Computed values

* rock-salt lead polonide(100) slab, atoms: as cut, against: Si: r2SCAN+rVV10 semilocal ionisation potential IP = E_vac − EV 4.61 eV, semilocal electron affinity χ = E_vac − EC 4.03 eV
* magnesium metastannate(001) slab in Cmcm, atoms: as cut: r2SCAN+rVV10 (remark: from the mean of two faces 1.9 eV apart) semilocal ionisation potential IP = E_vac − EV 5.85 eV, semilocal electron affinity χ = E_vac − EC 3.01 eV
* MgAl2Se4 in R-3m, (0001) surface: r2SCAN+rVV10 semilocal ionisation potential IP = E_vac − EV 5.19 eV, semilocal electron affinity χ = E_vac − EC 3.45 eV
* SmRbGeSe4(001) slab in P212121, atoms: as cut: r2SCAN+rVV10 (remark: 4f levels left out) semilocal ionisation potential IP = E_vac − EV 3.42 eV, semilocal electron affinity χ = E_vac − EC 1.48 eV
* Y6TeO12(0001) slab in R-3, atoms: as cut: r2SCAN+rVV10 semilocal ionisation potential IP = E_vac − EV 6.83 eV, semilocal electron affinity χ = E_vac − EC 3.16 eV
* SnSrS3(010) slab in Pnma, atoms: as cut: r2SCAN+rVV10 semilocal ionisation potential IP = E_vac − EV 4.86 eV, semilocal electron affinity χ = E_vac − EC 3.78 eV
* Ga5CuSe8(001) slab in P-42m: r2SCAN+rVV10 semilocal ionisation potential IP = E_vac − EV 5.26 eV, semilocal electron affinity χ = E_vac − EC 4.41 eV
* ZnSrOTe(10-10) slab in P63mc, atoms: as cut: r2SCAN+rVV10 semilocal ionisation potential IP = E_vac − EV 4.58 eV, semilocal electron affinity χ = E_vac − EC 2.01 eV
* Y3Si6N11(100) slab in P4bm: r2SCAN+rVV10 semilocal ionisation potential IP = E_vac − EV 5.20 eV, semilocal electron affinity χ = E_vac − EC 1.74 eV
* germanium ditelluride(110) slab in Fdd2, against: water: r2SCAN+rVV10 (remark: from the mean of two unlike faces) semilocal ionisation potential IP = E_vac − EV 5.31 eV, semilocal electron affinity χ = E_vac − EC 4.50 eV
* zinc-blende CdS in F-43m, (110) surface: r2SCAN+rVV10 semilocal ionisation potential IP = E_vac − EV 6.29 eV, semilocal electron affinity χ = E_vac − EC 4.78 eV [measured: CdS (P63mc): electron affinity = 4.8 eV (single crystal, photoemission); CdS (phase not stated): ionisation energy = 6.7 eV (single crystal, (110) face, 1x1 surface)]
* AlScMgO4(010) slab in C2/m: r2SCAN+rVV10 semilocal ionisation potential IP = E_vac − EV 5.93 eV, semilocal electron affinity χ = E_vac − EC 0.89 eV
* betaII-trilithium vanadate(010) slab, atoms: as cut: r2SCAN+rVV10 semilocal ionisation potential IP = E_vac − EV 6.22 eV, semilocal electron affinity χ = E_vac − EC 1.78 eV
* YBaLiTe3(011) slab in Cmcm, atoms: as cut: r2SCAN+rVV10 semilocal ionisation potential IP = E_vac − EV 4.83 eV, semilocal electron affinity χ = E_vac − EC 3.60 eV
* GaZn2LiS4(110) slab in I-42m: r2SCAN+rVV10 (remark: from the mean of two faces 0.6 eV apart; about 0.7 eV less on a face of like energy) semilocal ionisation potential IP = E_vac − EV 6.52 eV, semilocal electron affinity χ = E_vac − EC 3.41 eV
* Bi4MnFe3O12 in P1, (120) surface: r2SCAN+rVV10 (remark: from the mean of two unlike faces) semilocal ionisation potential IP = E_vac − EV 5.15 eV, semilocal electron affinity χ = E_vac − EC 4.38 eV
* GaScZnO4(100) slab in C2/m: r2SCAN+rVV10 semilocal ionisation potential IP = E_vac − EV 7.17 eV, semilocal electron affinity χ = E_vac − EC 4.05 eV
* BaMg2Si2O7 in Cmcm, (110) surface, atoms: as cut: r2SCAN+rVV10 semilocal ionisation potential IP = E_vac − EV 7.58 eV, semilocal electron affinity χ = E_vac − EC 2.64 eV
* CdZn3S4 in I-42m, (110) surface: r2SCAN+rVV10 semilocal ionisation potential IP = E_vac − EV 6.30 eV, semilocal electron affinity χ = E_vac − EC 3.96 eV
* indium monoarsenide(110) slab: r2SCAN+rVV10 semilocal ionisation potential IP = E_vac − EV 5.07 eV, semilocal electron affinity χ = E_vac − EC 4.94 eV [measured: ionisation energy = 5.31 eV (single crystal, (110) face, 2.5e+15 carriers per cm³, 300 K, photoelectric emission), electron affinity = 4.9 eV (single crystal, (110) face, photoelectric threshold minus gap)]
* Ca3PbS4 in R-3m, (0001) surface: r2SCAN+rVV10 semilocal ionisation potential IP = E_vac − EV 4.23 eV, semilocal electron affinity χ = E_vac − EC 1.78 eV
* bismuth(III) azide(0001) slab in R-3: r2SCAN+rVV10 semilocal ionisation potential IP = E_vac − EV 7.33 eV, semilocal electron affinity χ = E_vac − EC 4.47 eV
* Zn2GeSe4(101) slab in I-42m: r2SCAN+rVV10 semilocal ionisation potential IP = E_vac − EV 6.11 eV, semilocal electron affinity χ = E_vac − EC 4.13 eV
* InScS3(001) slab in I41/amd: r2SCAN+rVV10 semilocal ionisation potential IP = E_vac − EV 6.25 eV, semilocal electron affinity χ = E_vac − EC 4.37 eV